[DFT (r2SCAN)] cubic MnFe2 in Fd-3m: V/N = 13 Å3/atom
[DFT (r2SCAN)] rhombohedral Sc2TiB4O in R-3m: theoretical density = 4.23 g/cc, formation energy ΔE_cp relative to the most competing phases = 14 meV per atom, E_coh per atom = 6.62 eV atom⁻¹, DOS at E_F = 0.22 per eV per atom
[DFT (r2SCAN)] tetragonal Sc2Nb2C3 in P4/mmm: magnetic moment = 0.0 μB/atom
[r²SCAN+rVV10] cubic Hg4Sn23 in I-43m, (100) slab: γ_surf = 0.7 J m⁻²
[r²SCAN+rVV10] monoclinic LiCu4B10C10N10I5 in Pm: V/N = 15 Å3/atom
[r²SCAN+rVV10] trigonal TiNb5 in P-3m1, (10-12) slab: γ_surf = 2.4 J m⁻²
[hybrid DFT (HSE06)] tetragonal ordered Ge0.2Si0.8C in I-4m2: computed min. direct gap = 2.45 eV, computed band-gap energy (incl. SOC) = 2.22 eV, theoretical density = 3.84 g/cc, formation energy ΔE_cp relative to the most competing phases = 85 meV per atom
[Boltzmann equation in r²SCAN] orthorhombic molybdenum disilicide in Pnma (remark: without scattering by electrons; metallic, and in good metals electrons carry most of the heat; the lattice part leaves out scattering by electrons, so may be too high): anisotropy factor κ_lat(max)/κ_lat(min) at T = 300 K from the BTE with the r2SCAN meta-GGA = 1.29, minimum principal component of κ_ph(300 K) from the BTE at the r²SCAN level = 27.61 W m-1 K-1, lattice thermal conductivity (κ_xx + κ_yy + κ_zz)/3 at 300 K in r2SCAN = 32.5 W m-1 K-1; vs experiment: MoSi2 (I4/mmm): thermal conductivity 55.4 W/(m K) (ceramic, 298 K, typical value)
[r²SCAN+U] triclinic CaCrP2O7 in P-1: modulus of rigidity = 36 GPa, E = 93 GPa
[DFT (r2SCAN)] orthorhombic lanthanum titanium oxynitride in Ima2: magnetic moment = 0.0 μB/atom
[DFT (r2SCAN)] monoclinic Ba4AlVO8 in Pc: magnetic moment = 0.0 μB/atom
[rev-vdW-DF2] 4Hb-tantalum disulfide in P63/mmc: magnetic moment = 0.0 μB/atom
[Boltzmann equation in r²SCAN] tetragonal NaLiBe2As2 in P4/nmm, temperature: 300: mean κ_lat at T = 300 K obtained by solving the phonon Boltzmann equation with r2SCAN force constants = 5.85 W m-1 K-1, lowest directional κ_L at 300 K (r2SCAN) = 2.27 W m-1 K-1, lattice thermal conductivity anisotropy κ_max/κ_min at 300 K (r2SCAN) = 3.4, mode-averaged phonon linewidth normalized by frequency at 300 K with the r2SCAN meta-GGA = 2.5 %, coherence fraction κ_C/(κ_P + κ_C) at 300 K from r2SCAN BTE calculations = 4.26 %
[Boltzmann equation in r²SCAN] eta-aluminum fluoride, temperature: 300, grain: 20: mean κ_lat at T = 300 K obtained by solving the phonon Boltzmann equation with r2SCAN force constants = 14.01 W m-1 K-1, minimum principal component of κ_ph(300 K) from the BTE at the r²SCAN level = 14.01 W m-1 K-1, anisotropy factor κ_lat(max)/κ_lat(min) at T = 300 K from the BTE with the r2SCAN meta-GGA = 1.00, r2SCAN Boltzmann-equation mean phonon linewidth relative to frequency at 300 K = 0.99 %, coherence fraction κ_C/(κ_P + κ_C) at 300 K from r2SCAN BTE calculations = 5.42 %, average lattice thermal conductivity at 300 K for a grain size of 20 nm (r2SCAN) = 5.3 W m-1 K-1; vs experiment: AlF3 (phase not stated): thermal conductivity 0.31 W/(m K) (cross-plane, 0.194-0.544 um film on sapphire)
[derived from AMSET without the carriers' screening of phonons (r²SCAN's bands fitted to HSE06's, with spin-orbit coupling), and from the phonons' Boltzmann equation (r²SCAN+rVV10)] Ba2AuP in Fm-3m, temperature: 300: ZT_max (n-type, T = 600 K, κ_ph scaled from 300 K) = 1.90
[DFT (r2SCAN)] Sr2In in Pnma: E_f = -0.4 eV atom⁻¹
[r²SCAN with the coupling to phonons] orthorhombic NaC6 in Immm, spin-orbit: if heavy: Sommerfeld constant from r2SCAN with any spin-orbit coupling correction included = 7.18 mJ/(mol K²)
[isotropic Eliashberg theory in r²SCAN] cubic ScHf3C4 in Pm-3m: r2SCAN-based critical temperature within the isotropic Migdal–Eliashberg formalism = 0.0 K
[AMSET (r²SCAN's bands fitted to HSE06's, with spin-orbit coupling)] rhombohedral Zn2GaSbO6 in R3, temperature: 300, bands: hse06, carriers: electrons, doping: 19: Seebeck coefficient calculated with AMSET at 300 K and an electron concentration of 10¹⁹ cm⁻³ = -110 μV K⁻¹, peak n-type thermoelectric power factor S²σ at 300 K from AMSET = 3.3 μW/(cm K²), AMSET power factor at 300 K and optimal electron doping along the most favourable axis = 3.3 μW/(cm K²), thermoelectric power factor (PF) anisotropy ratio, best/worst axis, with electron doping optimised for the best axis (AMSET, T = 300 K) = 1.0, maximum n-type thermoelectric figure of merit at 300 K for an assumed κ_L = 0.09
[DFT (r2SCAN)] cubic Cu6ZnAl in Fm-3m: computed energy band gap = 0.0 eV
[DFT (r2SCAN)] Cu3Ti-type Cu3Sn: V/N = 14 Å3/atom; vs experiment: volume 14.05 Å³/atom (diffraction)
[DFT (r2SCAN)] orthorhombic RuO(OH) in Pmn21: magnetic moment = 0.2 μB/atom
[r²SCAN+U] rhombohedral Ca2FeNbO6 in R3: V/N = 12 Å3/atom
[r²SCAN+rVV10] triclinic Tl2ReTcS4 in P1: compression modulus = 31 GPa